* Li2IrCl6 [R-3], sheet, 1 layer: r²SCAN magnetic moment 0.11 Bohr magnetons per atom
* (100) VAlO3 surface [P21/m], 19.6 Å slab: vdW-DF2 (remark: not the ground state) magnetic moment 0.40 Bohr magnetons per atom
* IrCo5 [Cm]: vdW-DF-cx magnetic moment 1.28 Bohr magnetons per atom
* Na2US3 [C2/m], (010) surface, 5.9 Å film: HISS magnetic moment 0.33 Bohr magnetons per atom
* (010) Mn2TiSe4 surface [Cm], 8.7 Å slab: HISS magnetic moment 1.43 Bohr magnetons per atom
* Fe2Co5Si [Pbam], (100) surface, 12.0 Å film: r²SCAN+rVV10 magnetic moment 1.73 Bohr magnetons per atom
* KTmS2 [R-3m]: HSE magnetic moment 0.50 Bohr magnetons per atom
* TmPtP [P-6m2]: PBEsol+U+SOC magnetic moment 0.56 Bohr magnetons per atom
* Fe2Ru3Co4Ni [Pm]: TM magnetic moment 1.14 Bohr magnetons per atom
* (110) Hf5MnRh4 surface [P4/mmm], 9.0 Å slab: GGA-PBEsol magnetic moment 0.10 Bohr magnetons per atom
* RuCo4Ni3 [Pmm2], (110) surface, 10.1 Å film: HSE magnetic moment 1.52 Bohr magnetons per atom
* Pb2CrReO6 [Fm-3m]: r²SCAN (remark: doubtful) magnetic moment 0.10 Bohr magnetons per atom
* (11-20) Mn2SnF6 surface [P-31m], 11.1 Å slab: r²SCAN+rVV10 magnetic moment 1.11 Bohr magnetons per atom
* RhPt2Zn [R-3m], (10-10) surface, 7.9 Å film: HISS (remark: doubtful) magnetic moment 0.46 Bohr magnetons per atom
* (010) σ-Ni2P2O7 surface [P21/c], 4.9 Å slab: r²SCAN (remark: not the ground state) magnetic moment 0.36 Bohr magnetons per atom
* (11-20) CoAg surface [P3m1], 6.7 Å slab: HSE (remark: doubtful: the cells may be in different spin or electronic states, so their differences needn't come from the stated change) magnetic moment 1.03 Bohr magnetons per atom
* Ti4MnCo5 [P4/mmm]: GGA-PBEsol magnetic moment 0.71 Bohr magnetons per atom
* PbSb2O6-type MnSb2O6: r²SCAN magnetic moment 0.56 Bohr magnetons per atom; vs measured: saturation moment per atom 0.5444 μB (powder, in a saturating field, 2.4 K, pulsed-field magnetisation up to 25 T)
* (110) YMnAu4 surface [P4/mmm], 7.5 Å slab: GGA-PBEsol magnetic moment 0.70 Bohr magnetons per atom
* Ni3Fe [P4/nmm], (100) surface, 7.3 Å film: BLYP magnetic moment 1.17 Bohr magnetons per atom
* (101) Co5Ga4Al surface [P4/mmm], 11.1 Å slab: HSE magnetic moment 0.54 Bohr magnetons per atom
* (10-10) Fe3Sn surface [P63/mmc], 9.3 Å slab: GGA-PBEsol magnetic moment 1.65 Bohr magnetons per atom
* Fe3Ir, (100)-cut slab, ~8 Å thick ({0001} of the parent hexagonal lattice), outermost Fe replaced by Ru: GGA-PBEsol magnetic moment 0.17 Bohr magnetons per atom
* CaCrF5 [C2/c]: r²SCAN magnetic moment 0.43 Bohr magnetons per atom
* La3Co3Bi [P63/m]: r²SCAN (remark: doubtful) magnetic moment 0.42 Bohr magnetons per atom
* (001) Cr2Hf2C3 surface [C2/m], 14.5 Å slab: r²SCAN (remark: doubtful) magnetic moment 0.21 Bohr magnetons per atom
* CuO2Br [R-3m]: GGA-PBEsol magnetic moment 0.11 Bohr magnetons per atom
* (111) L12 Pu3Ga surface, 10.3 Å slab: r²SCAN (remark: not the ground state) magnetic moment 4.37 Bohr magnetons per atom
* FeCo4, (0001)-cut slab, ~8 Å thick ({111} of the parent cubic lattice): LDA (VWN) magnetic moment 1.91 Bohr magnetons per atom
* (100) TaCo3 surface [I4/mmm], 7.2 Å slab: GGA-PBEsol magnetic moment 0.59 Bohr magnetons per atom
* CaCoNiGe2 [I-4m2], (100) surface, 4.0 Å film: r²SCAN+rVV10 magnetic moment 0.38 Bohr magnetons per atom
* (100) Fe2Pd8Al surface [C2/m], 19.8 Å slab: r²SCAN magnetic moment 0.76 Bohr magnetons per atom